{"compound": "monoclinic Ba₂SrTaO₆", "space_group": "C2/m, #12", "method": "PBEsol", "volume [Å³ per atom]": 16.0}
{"compound": "tetragonal Mg₂Sc₂Pd₅Pt₇", "space_group": "I-42m, #121", "method": "HSEsol", "volume [Å³ per atom]": 15.0}
{"compound": "Rb3NbSe2Te2", "space_group": "Fmm2", "method": "HSE06", "volume [Å³ per atom]": 41.2}
{"compound": "cubic Cu₂Sn₃Pb", "space_group": "Pn-3m, #224", "method": "HISS", "volume [Å³ per atom]": 22.9}
{"compound": "monoclinic AuO", "space_group": "C2/c, #15", "method": "MACE-MPA-0 (machine-learned potential)", "volume [Å³ per atom]": 16.8}
{"compound": "sylvite (KCl)", "method": "PBEsol", "volume [Å³ per atom]": 30.5, "measured": "volume 31.15 Å³/atom (diffraction)"}
{"compound": "monoclinic ordered Mg₀.₅Zn₀.₅Te", "space_group": "Pm, #6", "method": "r²SCAN", "volume [Å³ per atom]": 31.1}
{"compound": "hexagonal TaW₂", "space_group": "P6₃/mmc, #194", "method": "r2SCAN-L", "volume [Å³ per atom]": 17.5}